When Zr16Cd5Ga5N8 [R3m] is calculated with DFT-r2SCAN, the shear elastic modulus is 80 GPa and the Young's modulus (Y) is 200 GPa. Experimentally, Na3NbO4 (cubic) has a density of 3.83 g/cm³. When Na3NbO4 [P4122] is calculated with DFT-r2SCAN, the mass density is 3.90 g/cc, the energy above the convex hull of competing phases is 9 meV atom⁻¹ and the E$_{coh}$ is 5.06 eV/atom. When the (100) surface of TiWO$_{5}$ [C2/m, no. 12] is calculated with band alignment in G0W0 (on r2SCAN's bands), the quasiparticle ionisation energy (IE) from G_0W_0 is 9.97 eV and the G0W0 electron affinity of the most stable surface is 6.71 eV. When Ra4Nb6O13 [I4mm] is calculated with DFT-r2SCAN, the mass density is 8.20 g/cc, the energy above the convex hull of competing phases is 24 meV atom⁻¹, the E$_{coh}$ is 6.34 eV/atom and the N(E$_{F}$) is 0.19 per eV per atom. We ran DFT-r2SCAN on Li5V12O30 [C2/m] (remark: the magnetic order is undecided) and found that its site magnetic moment (max.) is 0.43 Bohr magnetons, its magnetization is 0.11 T, its Fermi-level spin polarization magnitude is 100 % and its lowest energy among non-FM spin configurations, referenced to FM is 0.0 meV per magnetic atom. We ran DFT-r2SCAN on V$_{5}$S$_{9}$ [Cm, no. 8] and found that its Wulff-shape surface energy Σγ_hkl A$_{hkl}$/ΣA_hkl is 0.31 J/m² and its flatness of the Wulff construction is 1.09. We ran DFT (LDA) on ScZr17Cu6Ga2Si28S3 [Amm2] and found that its total magnetic moment per atom is 0.00 μB/atom. We ran DFT-HSE06 on TiAs2O7 [C2/c] and found that its computed band gap E$_{g}$ is 4.58 eV. When NaGdAg3Ir3(SO4)8 [C2] is calculated with DFT-r2SCAN (remark: the magnetic order is undecided), the total magnetic moment per atom is 0.15 μB/atom. We ran DFT-r2SCAN on the (010) surface of Na2BeSiSe4 [Pc] and found that its ionization energy is 5.70 eV. When Ba$_{2}$SnS$_{4}$ [P2$_{1}$/c, no. 14] is calculated with PBEsol ΔSCF, scaled to measurement, the predicted lowest Ce³⁺ 4f → 5d excitation energy is 2.99 eV. We ran RPBE on the (110) surface of Heusler Ru$_{2}$TaAl (slab: large) and found that its C adsorption energy (RPBE) is 1.60 eV, its O adsorption energy (RPBE) is -1.04 eV and its RPBE adsorption energy of C relative to that of O is 2.65 eV. We ran DFT-r2SCAN on LiBaSrOsO$_{6}$ [F-43m, no. 216] and found that its volume per atom is 12.7 Å³ per atom. In the lab, FeBO3 (R-3c) shows a bulk modulus of 223.5 GPa (trigonal, 298 K, adiabatic, Hill average of single-crystal stiffnesses, Brillouin scattering). When calcite-type FeBO3 [R-3c] is calculated with DFT-r2SCAN, the bulk modulus B is 193 GPa. We ran r2SCANh on Sr15HgSn8O32 [Pm] and found that its total magnetic moment per atom is 0.00 μB/atom. When the (10-12) surface of LiTi2SiO2 [P63/mmc] is calculated with DFT-r2SCAN, the electron work function is 3.72 eV. When the (114) surface of TiGa$_{2}$Al$_{2}$ [I4/mmm, no. 139] (slab: large) is calculated with DFT-r2SCAN, the energy of fluorine adsorption with the regularized-restored SCAN (r²SCAN) functional is -1.70 eV. We ran r2SCAN+rVV10 on La$_{2}$HfTe$_{4}$Se [Pnma, no. 62] and found that its formation energy from the elements is -1.65 eV/atom. We ran DFT-r2SCAN on Mg$_{4}$As$_{2}$Te [P6$_{3}$/mmc, no. 194] and found that its mass density is 3.92 g/cc, its energy above the convex hull of competing phases is 40 meV atom⁻¹ and its E$_{coh}$ is 2.95 eV/atom. When CaScHfN$_{3}$ [P3$_{1}$12, no. 151] is calculated with DFT-r2SCAN, the formation energy from the elements is -1.87 eV/atom. In the lab, CoB (Pnma) shows a volume of 7.86 Å³/atom (diffraction). We ran DFT-r2SCAN on CoB (cobalt monoboride) [Pnma, no. 62] and found that its volume per atom is 7.6 Å³ per atom. When MgIn$_{4}$Al$_{2}$SiP$_{8}$ [P2, no. 3] is calculated with derived from HSE06, and from the study of doping limits (r2SCAN+rVV10, against HSE06's band edges), the Fermi energy range ΔE$_{F}$ between the two doping limits is 0.33 eV. When Y$_{4}$Bi$_{3}$S [R-3m, no. 166] is calculated with r2SCAN+rVV10, the volume per atom is 28.4 Å³ per atom. We ran DFT-r2SCAN on Ba$_{3}$Ga$_{3}$Ge$_{2}$NbO$_{14}$ [P321, no. 150] and found that its shear elastic modulus is 45 GPa and its Young's modulus (Y) is 116 GPa.